[r²SCAN] antifluorite K2Se in Fm-3m, -1.5% biaxial strain in the (001) plane: cell volume per atom = 37.1 Å^3/atom; vs measured: unstrained K2Se (Fm-3m): volume = 37.69 Å³/atom (diffraction)